DFT-LDA predicts that a CaF2-type AuIn2(111) slab (slab thickness = 15.5 Å) has a calculated Eg of 0.00 eV. Measurements on bulk AuIn2 (Fm-3m) find a band gap of 0 eV (a metal, no gap). PBE0@PBE gives a thin film exposing the (10-10) face of zinc monoxide (ZnO) (thickness ~11 Å, Cd replacing the outermost Zn atoms) a calculated Eg of 2.62 eV. LAK predicts that a Mg4CdSe5(11-20) slab (R3m, No. 160) (slab thickness = 4.3 Å) has a calculated Eg of 3.29 eV. HSE06 hybrid DFT gives MgZnSiO4 (I212121, No. 24) a calculated Eg of 5.36 eV. HSEsol gives a two-dimensional (2D) nanosheet of InSb3Se3Te3 a calculated Eg of 0.87 eV. HSE03 gives InGaSSe (R3m, No. 160) a calculated Eg of 1.12 eV. r²SCAN0 gives MgCdSn2O6 (R3, No. 146) a calculated Eg of 4.53 eV. r2SCAN meta-GGA gives the (010) face of titanium monosilicide (TiSi) (Cmmm, No. 65) (slab thickness = 12.6 Å) a calculated Eg of 0.00 eV. In the lab, bulk TiSi (Pnma) shows a band gap of 0 eV (metallic, no gap). DFT (PBE) predicts that a WMoN2(11-20) slab (P63/mmc, No. 194) (slab thickness = 4.3 Å) has a calculated Eg of 0.00 eV. HSE06@PBE gives In2GaAlAs2P2 (Pmm2, No. 25) a calculated Eg of 1.16 eV. HSE06@PBE predicts that the (110) surface of β-Y2Si2O7 (C2/m) (10.7 Å film) has a calculated Eg of 5.94 eV. HSE06 hybrid DFT gives the (110) surface of zinc-blende BP (F-43m) (11.2 Å film) a calculated Eg of 1.03 eV. Measurements on bulk BP (F-43m) find a band gap of 2.0 eV (300 K).